Simulation summary

When CrB (Cmcm) is measured, the volume is 8.55 Å³/atom (diffraction).
Q: What does PBEsol give for tetragonal chromium monoboride?
A: The volume per atom is 8.1 Å^3/atom.

Task: estimate the PBE+D3 result for Bi2Sb2Se3Te3 [Cm] (remark: doubtful: the gap is so narrow that the bands may be inverted).
Answer: directionally averaged hole effective mass (harmonic mean) 0.278 mₑ

Task: estimate the PBE result for Se substituting for P (site 5 of 5) in TaWMo3P5 [P3m1] (20% Se).
Answer: DOS within ~0.4 eV of E$_{F}$ 0.490 states/eV per atom

Q: What does PBE+D3(BJ) give for an InAlBi$_{2}$(010) slab [Amm2] (t$_{film}$ = 6.0 Å)?
A: The workfunction is 4.14 eV.